{"formula": "silver tetraiodomercurate", "sg": "P21, #4", "xc": "DFT (r2SCAN)", "density [g/cm3]": 5.75, "E_hull (compound itself excluded from the hull) [meV/atom]": 23, "cohesive energy [eV per atom]": 1.92, "observed": "Ag2HgI4 (I-4): density 6.1 g/cm³ (298 K)"}
{"formula": "Ba2ZrTiO6", "sg": "Fm-3m", "xc": "DFT (r2SCAN)", "volume per atom [Å^3/atom]": 14}
{"formula": "Sr2YSbO6", "sg": "Fm-3m", "xc": "r2SCAN+rVV10", "enthalpy of formation [eV per atom]": -3.0}
{"formula": "CuGaS2", "sg": "Pmc21", "case": "no spin", "xc": "hybrid DFT (HSE06)", "volume per atom [Å^3/atom]": 19, "observed": "CuGaS2 (I-42d): volume 18.75 Å³/atom (diffraction)"}